First-principles data

Mg₂Pt₅Cu (space group I4/mmm), neutral antisite copper on the magnesium sublattice (Cu_Mg), 32-atom cell by PBEsol -> average DOS within approximately ±0.4 eV of the Fermi level 0.626 states/eV per atom
Zr₃Co₂PdAl₃ (space group P31m) by r2SCAN -> a 6.980 Å, length of lattice vector c 3.476 Å
SmNi2Ge2 (space group I4/mmm) by HSE12 -> average DOS within approximately ±0.2 eV of the Fermi level 0.434 states/eV per atom, spin polarisation near the Fermi level -24.87 %, largest on-site spin moment 5.149 Bohr magnetons
Y₂Ag₂SeSTe₂ (space group Cm) by r2SCAN -> ΔH_mix relative to YAgSeTe (R3̄m) and YAgSTe (R3̄m) 8.761 meV per atom
TiIr₂ (space group Cmmm) by HSE06 -> calculated E_gap 0.0 eV
Mg₃Ru (space group I4/mmm) by r2SCAN -> average DOS within approximately ±0.4 eV of the Fermi level 0.541 states/eV per atom
V₆CrFe (space group P4/mmm) by PBEsol -> average DOS within approximately ±0.4 eV of the Fermi level 1.065 states/eV per atom
chalcopyrite CuAlSe₂, tellurium atom occupying an aluminum lattice site (Te_Al), 1 in 8 by r2SCAN+D3(BJ)-ATM (remark: doubtful: it includes the strain energy of another functional's geometry) -> substitution energy E_sub 4.1 eV
SnGe4SSe4 (space group R3m), (11-20) surface, 7.9 Å film by HISS -> E_vac − E_VBM 5.4 eV
ordered Ba₀.₂Ca₀.₈Te (space group C2/m), (100) facet, 13.1 Å film by HSE06 -> γ_surf 0.6 J/m^2
HfGe (space group Fm3̄m), (001) facet, 21.5 Å film by r2SCAN+SOC -> calculated E_gap 0.0 eV; vs observed: bulk HfGe (Pnma): band gap = 0 eV (metallic, no gap)
Mo₃B₄ (space group Immm) by HSE06 (remark: doubtful: it includes the strain energy of another functional's geometry) -> E_f -0.4 eV atom⁻¹